{"compound": "Pt3Cu4Zn", "space_group": "Immm", "method": "DFT (r2SCAN)", "volume [Å3/atom]": 13}
{"compound": "Al", "space_group": "P4132", "expt.": "Al (Fm-3m): volume = 16.60 Å³/atom (diffraction)", "method": "DFT (r2SCAN)", "volume [Å3/atom]": 16}
{"compound": "SnSbP", "space_group": "C2/m", "method": "r2SCAN+rVV10", "volume [Å3/atom]": 26}
{"compound": "Hf3InB", "space_group": "Pm-3m", "method": "DFT (r2SCAN)", "volume [Å3/atom]": 19}
{"compound": "C4H11Br2N", "space_group": "Pnma", "expt.": "volume = 10.80 Å³/atom (115 K, diffraction)", "method": "r2SCAN+rVV10", "volume [Å3/atom]": 10}
{"compound": "La2Ir3Ge", "space_group": "R-3m", "method": "DFT (r2SCAN)", "volume [Å3/atom]": 19}
{"compound": "CuP15", "space_group": "P-1", "method": "r2SCAN+rVV10", "volume [Å3/atom]": 20}
{"compound": "La2Mn3Si5", "space_group": "P-1", "method": "DFT (r2SCAN)", "volume [Å3/atom]": 18}
{"compound": "La2Fe2Al", "space_group": "P4/mbm", "method": "DFT (r2SCAN)", "volume [Å3/atom]": 22}
{"compound": "Sr2B5O9(OH)", "space_group": "P2_1/c", "expt.": "volume = 10.74 Å³/atom (293 K, diffraction)", "method": "DFT (r2SCAN)", "volume [Å3/atom]": 11}
{"compound": "Mg6Pd16Si7", "space_group": "Fm-3m", "method": "DFT (r2SCAN)", "volume [Å3/atom]": 15}
{"compound": "Ti2PdBi", "space_group": "P-3m1", "method": "r2SCAN+rVV10", "volume [Å3/atom]": 21}
{"compound": "CsMn(HSO4)(SO4)·2H2O", "space_group": "P1", "method": "r2SCAN+U", "volume [Å3/atom]": 12}
{"compound": "Y6BiSb2As3", "space_group": "C2/m", "method": "r2SCAN+rVV10", "volume [Å3/atom]": 27}
{"compound": "Ti3PO", "space_group": "Cmcm", "method": "DFT (r2SCAN)", "volume [Å3/atom]": 13}
{"compound": "Cs3Ca2PaTe6", "space_group": "C2/m", "method": "r2SCAN+rVV10", "volume [Å3/atom]": 40}